{"compound": "WPt₃O₆", "space_group": "R3̄", "method": "HSE06", "calculated electronic band gap [eV]": 0.69}
{"compound": "Tl4Ge8S3", "space_group": "R-3m", "method": "HSE06", "calculated smallest direct gap [eV]": 0.69}
{"compound": "Na₂LaAgB₂O₆", "space_group": "P2₁/c", "method": "HSE06", "calculated smallest direct gap [eV]": 4.67, "mass per unit volume [g/cm3]": 4.17}
{"compound": "Co₅B₁₆", "space_group": "Pmma", "method": "r2SCAN", "total magnetic moment per atom [μB/atom]": 0.00}
{"compound": "BiGaNaSb₃", "space_group": "Pnma", "method": "r²SCAN+rVV10", "formation energy [eV/atom]": -0.21}
{"compound": "InPt", "space_group": "Pm3̄m", "method": "r²SCAN+rVV10", "mass per unit volume [g/cm3]": 14.74, "energy above the convex hull of competing phases [meV/atom]": 122, "E_coh [eV/atom]": 4.86, "electronic density of states at the Fermi level N(EF) [per eV per atom]": 0.31}
{"compound": "Cu2CdSiTe2S2", "space_group": "C2", "method": "HSE06", "κL along the highest-κL direction (BTE, HSE06, 300 K) [W/m-K]": 3.65}
{"compound": "Mo₂NbAgTe₆", "space_group": "P6₃/mcm", "method": "HSE06", "calculated electronic band gap [eV]": 0.94}
{"compound": "ScZr7Ru", "space_group": "R3", "system": "(0001) surface", "method": "r2SCAN", "E_surf [J/m^2]": 1.67}
{"compound": "Al4Si3O12", "space_group": "Pmma", "method": "HSE06", "total magnetic moment per atom [μB/atom]": 0.00}
{"compound": "SnC₂", "space_group": "Pa3̄", "method": "PBEsol", "formation energy [eV/atom]": 1.06}
{"compound": "germanium disulfide (GeS₂)", "space_group": "I4̄2d", "method": "HSE06", "formation energy [eV/atom]": -0.38, "observed": "GeS2 (P21/c): formation enthalpy -125 kJ/mol (at 298 K, by fluorine bomb calorimetry)"}
{"compound": "Au₃Sc₃Sb₄", "space_group": "I4̄3d", "method": "r²SCAN+rVV10", "shear modulus [GPa]": 39, "modulus of elasticity [GPa]": 102}
{"compound": "NbSc₃P₄", "space_group": "P6₃/mmc", "method": "PBEsol", "total magnetic moment per atom [μB/atom]": 0.00}
{"compound": "SeOClF", "space_group": "Pca2₁", "method": "r²SCAN+D4", "total magnetic moment per atom [μB/atom]": 0.00}
{"compound": "CdO2", "space_group": "P42/mnm", "method": "a fit to the RPA's screening (on r²SCAN's bands)", "inverse screening length [Å⁻¹]": 1.42}